## monoclinic Ca3Zn2P4 [C2/m]
HSE results
calculated least direct gap: 0.15 eV

## sarabauite CaSb10O10S6
HSE results
calculated least direct gap: 2.55 eV
calculated band gap with spin-orbit coupling: 2.49 eV
density: 4.76 g/cm³
energy above competing phases: 1 meV/atom
measured: density = 4.99 g/cm³ (sarabauite, X-ray density from cell)

## Tl2MoOF5 [I4mm]
HSE06+D3 results
calculated least direct gap: 3.22 eV
calculated band gap with spin-orbit coupling: 3.04 eV
density: 5.64 g/cm³
energy above competing phases: 16 meV/atom

## rhombohedral GeAs2Se4 [R-3m]
HSE06+D3 results
calculated least direct gap: 0.71 eV
calculated band gap with spin-orbit coupling: 0.65 eV
density: 5.93 g/cm³
energy above competing phases: 56 meV/atom

## Sr4V4O11 [C2]
HSE results
calculated least direct gap: 2.76 eV

## Ca3TeO6 [P21/c]
HSE results
calculated least direct gap: 5.74 eV

## YAlO3 [Pnma]
r2SCAN0 results
calculated least direct gap: 8.60 eV
density: 5.44 g/cm³
energy above competing phases: -8 meV/atom
measured: density = 5.37 g/cm³ (perovskite, single crystal)

## In3AlAs4 [I-42m]
r²SCAN results
calculated least direct gap: 0.67 eV

## cubic BaSnO3
HSE results
calculated least direct gap: 2.93 eV
measured: smallest direct gap = 3.57 eV (cubic perovskite, single crystal, 300 K, STEM-EELS)

## monoclinic Sr3WN4 [C2/c]
HSE results
calculated least direct gap: 3.08 eV
calculated band gap with spin-orbit coupling: 3.07 eV

## CsIn2Br3 [Pmc21]
HSE results
calculated least direct gap: 2.28 eV

## AgCr3O8 [C2/m]
HSE results
calculated least direct gap: 2.41 eV

## orthorhombic Cu2SnSeS2 [Cmc21]
HSE06+D3 results
calculated least direct gap: 0.87 eV
calculated band gap with spin-orbit coupling: 0.87 eV
density: 5.28 g/cm³
energy above competing phases: 8 meV/atom

## trigonal BaVTeO6 [P-31c]
r2SCANh results
calculated least direct gap: 2.37 eV
density: 5.14 g/cm³
energy above competing phases: 28 meV/atom

## monoclinic RbBiO2 [C2/c]
HSE06+D3 results
calculated least direct gap: 2.96 eV
calculated band gap with spin-orbit coupling: 2.92 eV
density: 6.80 g/cm³
energy above competing phases: -27 meV/atom

## orthorhombic BiInSe [Pnma]
HSE results
calculated least direct gap: 1.27 eV
calculated band gap with spin-orbit coupling: 0.56 eV
density: 7.00 g/cm³
energy above competing phases: -4 meV/atom